* BaScAuTe3 in Cmcm, -2.4% biaxial strain in the (001) plane, other dimensions held: revPBE0 calculated smallest direct gap 1.725 eV
* Mg2SnZnO4 in P2/m, at 8 GPa: SCAN calculated smallest direct gap 1.447 eV
* monoclinic Mg2Zn4Se5Te in Cm, No. 8, (100) biaxial strain, ε = +2%: HSE06 calculated smallest direct gap 2.033 eV, energy relative to the unstrained cell 6.185 meV/atom, mean in-plane stress, positive in tension 2.014 GPa
* akimotoite (magnesium metasilicate) in R-3, No. 148, uniaxial strain ∥ [1-100]: -3%: AK13 calculated smallest direct gap 8.267 eV [experimental value: unstrained MgSiO3 (enstatite, Pbca): band gap 8.8 eV (300 K, normal-incidence specular reflectance)]
* tetragonal LiSr2AuO4 in P4/mmm, No. 123, (001) biaxial strain, ε = +1%: HSEsol calculated smallest direct gap 2.923 eV
* monoclinic C2H8N2 in P2_1/c, No. 14, 2 GPa: evGW0@r2SCAN calculated smallest direct gap 7.480 eV
* rhombohedral BFO, +4.5% [1-100]/[0001] shear strain: PBEsol calculated smallest direct gap 0.839 eV
* monoclinic Si2HCl5 in P2_1/c, No. 14, +3.6% strain along [001], no Poisson relaxation: PBE0 calculated smallest direct gap 6.951 eV
* rhombohedral MgHg3S4 in R3m, No. 160, uniaxial strain ∥ [1-100]: +1%: PBEsol+D3 calculated smallest direct gap 0.188 eV
* rhombohedral boron nitride, +3% [1-100]/[11-20] shear strain: DD-RSH-CAM calculated smallest direct gap 7.498 eV [experimental value: BN (hexagonal (layered), P63/mmc): smallest direct gap 6.42 eV (film, 300 K, photocurrent excitation spectroscopy)]
* C5H4P2O3Se2 in P-1: TASK calculated smallest direct gap 2.129 eV
* orthorhombic lanthanum tantalate in Pbca, No. 61, (001) biaxial strain, ε = +1.2%: PBEsol calculated smallest direct gap 2.640 eV
* tetragonal NaLiWO4 in I-4, No. 82, constrained to the NaLiCrO4 lattice: GW (G₀W₀@HSE06) calculated smallest direct gap 8.378 eV
* monoclinic TaNO2F6 in C2/m, No. 12: DD-RSH-CAM calculated smallest direct gap 10.35 eV
* triclinic C16H14IN3O2 in P1, No. 1: rVV10 (remark: doubtful: the cell isn't fully relaxed) calculated smallest direct gap 2.872 eV
* α-krypton difluoride in I4/mmm, No. 139, 0.5 GPa: rev-vdW-DF2 calculated smallest direct gap 2.823 eV
* rhombohedral potassium hexafluorophosphate in R-3, No. 148, +5.4% [0001]/[11-20] shear strain: GLLB-SC calculated smallest direct gap 13.01 eV
* orthorhombic Sr2CdF6 in Cmce, No. 64: GW (G₀W₀@r2SCAN) calculated smallest direct gap 7.917 eV
* orthorhombic Sc2InGaN4 in Ima2, No. 46, 7.5 GPa: HSE06 calculated smallest direct gap 3.339 eV
* tetradymite-type Sb2SeTe2, +1.8% [1-100]/[0001] shear strain: M05 calculated smallest direct gap 1.091 eV [experimental value: unstrained Sb2SeTe2 (R-3m): band gap 0.34 eV (296 K, optical transmission)]
* rhombohedral rubidium hexafluorotantalate in R-3m, No. 166: HSE06 calculated smallest direct gap 8.552 eV, median energy of the optical transitions 14.99 eV
* tetragonal CuBiS2 in I-42d, No. 122, constrained to the CuInS2 lattice: HSE06 calculated smallest direct gap 0.980 eV [experimental value: unstrained CuBiS2 (Pnma): band gap 1.65 eV]
* C2H4N2O2 in P21/c, at 3 GPa: DD-RSH-CAM calculated smallest direct gap 6.767 eV
* monoclinic NaO2Br in C2/c, No. 15, constrained to the NaO2Cl lattice: HSE06 calculated smallest direct gap 3.055 eV